Calculated properties

r2SCAN run on tetragonal PbS2Sn4Te3 (I4/mmm, tetragonal) finished: a = 4.405 Å, lattice parameter c = 31.05 Å, crystal density = 6.224 g/cm^3, avg. NN distance r_NN = 2.946 Å
r2SCAN run on monoclinic AlAsIn3P3 (Cm, monoclinic), -1.2% isotropic strain within the (010) plane finished: a = 8.174 Å, lattice parameter b = 8.328 Å, lattice parameter c = 7.056 Å, crystal density = 4.564 g/cm^3, avg. NN distance r_NN = 2.442 Å, shortest bond length from Al to its first coordination sphere = 2.359 Å
r2SCAN+D3(BJ) run on triclinic C18H14O2Se2 (P-1, triclinic), +0.75% isotropic strain within the (010) plane finished: a = 3.889 Å, lattice parameter b = 10.02 Å, lattice parameter c = 10.87 Å, crystal density = 1.802 g/cm^3, avg. NN distance r_NN = 1.174 Å, shortest bond length from C to its first coordination sphere = 1.083 Å
r2SCAN+D3(BJ) run on triclinic C28H24N2O4S4 (P-1, triclinic), at a pressure of 1 GPa finished: a = 4.602 Å, lattice parameter b = 10.78 Å, lattice parameter c = 12.42 Å, crystal density = 1.645 g/cm^3, avg. NN distance r_NN = 1.202 Å, shortest bond length from C to its first coordination sphere = 1.079 Å
PBEsol run on tetragonal Ba2GeO6Sn (P4/mmm, tetragonal), +2.4% isotropic strain within the (001) plane finished: a = 4.135 Å, lattice parameter c = 7.894 Å, crystal density = 6.916 g/cm^3, avg. NN distance r_NN = 2.152 Å, shortest bond length from Ba to its first coordination sphere = 2.798 Å, distance from barium to the furthest atom in its first coordination sphere = 2.924 Å
PBEsol run on orthorhombic Fe3CoPtNi7 intermetallic (Pmmm, orthorhombic), -0.5% isotropic strain within the (001) plane finished: a = 3.512 Å, lattice parameter b = 3.554 Å, lattice parameter c = 10.60 Å, crystal density = 10.45 g/cm^3, avg. NN distance r_NN = 2.465 Å, shortest bond length from Fe to its first coordination sphere = 2.456 Å
r2SCAN run on orthorhombic Ag5Cu3 intermetallic (Amm2, orthorhombic), -1.6% [010] uniaxial strain finished: a = 2.860 Å, lattice parameter b = 5.680 Å, lattice parameter c = 14.88 Å, crystal density = 10.03 g/cm^3, avg. NN distance r_NN = 2.634 Å, shortest bond length from Ag to its first coordination sphere = 2.634 Å
PBEsol run on orthorhombic CdMgSTe (Amm2, orthorhombic) finished: a = 5.598 Å, lattice parameter b = 5.645 Å, lattice parameter c = 5.921 Å, crystal density = 5.260 g/cm^3, avg. NN distance r_NN = 2.649 Å
r2SCAN run on tetragonal CaY2GaO (calcium yttrium gallium oxide) (P4/mmm, tetragonal) finished: a = 4.714 Å, lattice parameter c = 4.671 Å, crystal density = 4.858 g/cm^3, avg. NN distance r_NN = 2.540 Å
rev-vdW-DF2 run on monoclinic BiBr3 (bismuth bromide) (P21/c, monoclinic) finished: a = 6.841 Å, lattice parameter b = 12.39 Å, lattice parameter c = 7.148 Å, crystal density = 5.239 g/cm^3, avg. NN distance r_NN = 2.891 Å, interaxial angle β in the conventional cell = 110.2 deg
r2SCAN run on D022 NbPd3, -2.4% isotropic strain within the (001) plane finished: a = 3.811 Å, lattice parameter c = 8.238 Å, crystal density = 11.44 g/cm^3, avg. NN distance r_NN = 2.695 Å, shortest bond length from Nb to its first coordination sphere = 2.695 Å, distance from niobium to the furthest atom in its first coordination sphere = 2.806 Å; vs lab value: unstrained NbPd3 (I4/mmm): a = 3.87, c = 7.96 Å (diffraction)
r2SCAN run on tetragonal Nb3B2 (niobium boride) (P4/mbm, tetragonal), +2.4% isotropic strain within the (001) plane finished: a = 6.355 Å, lattice parameter c = 3.250 Å, crystal density = 7.600 g/cm^3, avg. NN distance r_NN = 2.262 Å, shortest bond length from Nb to its first coordination sphere = 2.470 Å, distance from niobium to the furthest atom in its first coordination sphere = 2.846 Å; vs lab value: unstrained Nb3B2 (P4/mbm): density 8 g/cm³ (X-ray); unstrained Nb3B2 (tetragonal, P4/mbm): a = 6.185, c = 3.28 Å
HSE06 run on AcLaTl2Te3Se (C2/m) finished: a = 16.20 Å, lattice parameter b = 9.344 Å, lattice parameter c = 9.754 Å, crystal density = 6.711 g/cm^3, avg. NN distance r_NN = 3.230 Å, interaxial angle β in the conventional cell = 124.0 deg
r2SCAN run on orthorhombic ZnTe (zinc telluride) (Pnma, orthorhombic), at a pressure of 1 GPa finished: a = 8.838 Å, lattice parameter b = 4.240 Å, lattice parameter c = 6.136 Å, crystal density = 5.574 g/cm^3, avg. NN distance r_NN = 2.588 Å, shortest bond length from Te to its first coordination sphere = 2.588 Å; vs lab value: ZnTe (cubic, F-43m) at ambient pressure: density 5.636 g/cm³ (single crystal, 298 K)
r2SCAN run on Ag2HgSnSe4 (Pmn21) finished: a = 8.474 Å, lattice parameter b = 7.499 Å, lattice parameter c = 7.103 Å, crystal density = 6.261 g/cm^3, avg. NN distance r_NN = 2.589 Å, shortest bond length from Hg to its first coordination sphere = 2.654 Å; vs lab value: a = 8.461, b = 7.34, c = 6.99 Å (diffraction, on the paper's own axes), density 6.523 g/cm³ (orthorhombic, calculated from X-ray data)
r2SCAN+rVV10 run on monoclinic PbAs (lead arsenide) (C2/m, monoclinic) finished: a = 16.55 Å, lattice parameter b = 4.304 Å, lattice parameter c = 10.23 Å, crystal density = 7.810 g/cm^3, avg. NN distance r_NN = 2.623 Å, interaxial angle β in the conventional cell = 98.92 deg
r2SCAN run on rhombohedral AgCu intermetallic (R-3m, rhombohedral), +1.5% [0001] uniaxial strain finished: a = 2.766 Å, lattice parameter c = 13.29 Å, crystal density = 9.694 g/cm^3, avg. NN distance r_NN = 2.731 Å, shortest bond length from Ag to its first coordination sphere = 2.731 Å, distance from silver to the furthest atom in its first coordination sphere = 2.766 Å; vs lab value: unstrained AgCu (amorphous): density 9.75 g/cm³ (metallic glass)
r2SCAN run on YNiAlGa (Cmc21) finished: a = 4.026 Å, lattice parameter b = 10.27 Å, lattice parameter c = 6.740 Å, crystal density = 5.821 g/cm^3, avg. NN distance r_NN = 2.545 Å
r2SCAN run on orthorhombic Ta7In intermetallic (Cmmm, orthorhombic), at a pressure of 6 GPa finished: a = 6.557 Å, lattice parameter b = 12.98 Å, lattice parameter c = 3.367 Å, crystal density = 16.01 g/cm^3, avg. NN distance r_NN = 2.829 Å, shortest bond length from In to its first coordination sphere = 2.957 Å
r2SCAN run on rhombohedral As3Ga7NP3 (R3m, rhombohedral), at a pressure of 1.5 GPa finished: a = 3.819 Å, lattice parameter c = 65.44 Å, crystal density = 4.940 g/cm^3, avg. NN distance r_NN = 2.287 Å, shortest bond length from P to its first coordination sphere = 2.339 Å, distance from phosphorus to the furthest atom in its first coordination sphere = 2.346 Å
r2SCAN run on rhombohedral Sc4InY2As7 (scandium indium yttrium arsenide) (R-3m, rhombohedral), at a pressure of 4.5 GPa finished: a = 3.910 Å, lattice parameter c = 66.93 Å, crystal density = 5.605 g/cm^3, avg. NN distance r_NN = 2.746 Å, average nearest-neighbor distance at the 6-coordinate As site = 2.764 Å
r2SCAN+D3(BJ) run on monoclinic SSb2Se2 (C2/m, monoclinic), at a pressure of 0.5 GPa finished: a = 14.02 Å, lattice parameter b = 3.942 Å, lattice parameter c = 9.730 Å, crystal density = 5.418 g/cm^3, avg. NN distance r_NN = 2.618 Å, mean first-shell distance at the Sb site = 2.762 Å
r2SCAN run on BaAg2GeSe3S (Cm), +0.75% biaxial strain in the (010) plane finished: a = 8.419 Å, lattice parameter b = 9.979 Å, lattice parameter c = 6.517 Å, crystal density = 5.479 g/cm^3, avg. NN distance r_NN = 2.511 Å, shortest bond length from Ag to its first coordination sphere = 2.599 Å
r2SCAN run on VCoGe (Pnma), -1.6% biaxial strain in the (001) plane finished: a = 5.927 Å, lattice parameter b = 3.573 Å, lattice parameter c = 6.999 Å, crystal density = 8.177 g/cm^3, avg. NN distance r_NN = 2.359 Å, shortest bond length from Co to its first coordination sphere = 2.284 Å